First-principles data

In2Al3NP4 in Cm, +2% biaxial strain in the (010) plane by DFT (PBEsol) -> maximum distance from N to its first-shell neighbors 2.239 Å, out-of-plane strain normal to (010) -1.215 %
Hf₃Ta₅Si₈ in Pm by DFT (PBE) -> V/N 16.1 Å³/atom
Sc2GaAlO6 in Cm, -3% uniaxial strain along [010], other dimensions held by hybrid DFT (HSE06) -> calculated direct gap Eg,dir 4.691 eV
Cs₂Ag₂TiTe₄ in P4₂/mcm by DFT (r2SCAN) -> hole conductivity effective mass (directional harmonic mean) 0.408 m_0
NaLaHf₂O₆ in P4/mmm by DFT (PBEsol) -> V/N 13.6 Å³/atom
vanadium mononitride (VN) in P6₃/mmc by GFN1-xTB (tight binding) -> V/N 8.0 Å³/atom; vs measured: VN (Fm-3m): volume = 8.79 Å³/atom (diffraction)
silicon dioxide (SiO₂) in C222₁, (001) in-plane biaxial strain of -1% by DFT (r2SCAN) -> a 4.894 Å, cell parameter along the b axis 8.756 Å, lattice parameter c 8.205 Å, mass density 2.270 g/cm³, average nearest-neighbour interatomic distance 1.607 Å, shortest O–X distance (X in the first shell) 1.602 Å; vs measured: SiO2 (C2221): a = 5.034, b = 8.755, c = 8.212 Å (diffraction, on the paper's own axes); unstrained SiO2 (α-tridymite, C2221): density = 2.26 g/cm³ (natural mineral)
NaPSeTe in P3m1 by revTPSS -> calculated band gap 0.17 eV